First-principles data

We ran PBE on PdNiSi2 [P21/m] and found that its cell volume per atom is 13.7 A^3/atom.
We ran PET-MAD-S 1.6 (machine-learned potential) on LiPd2Sn [Fm-3m] and found that its cell volume per atom is 15.6 A^3/atom. Measurements on it find a volume of 15.36 Å³/atom (diffraction).
We ran PBE on TiSi3C4 [P3m1] and found that its cell volume per atom is 11.2 A^3/atom.
We ran LDA on CuGa5Se8 [F-43m] and found that its cell volume per atom is 20.8 A^3/atom.
When TaVN2 [P-6m2] (at 3 GPa) is calculated with SCAN, the cell volume per atom is 9.6 A^3/atom.
We ran PBE on Ba2O6SnTi [P4/mmm] (started as Pmm2) and found that its cell volume per atom is 13.8 A^3/atom.
When BaHfInSn2 [Cmmm] is calculated with PBE, the cell volume per atom is 30.5 A^3/atom.
When AuCuPdSn [P3m1] is calculated with PBE, the cell volume per atom is 19.6 A^3/atom.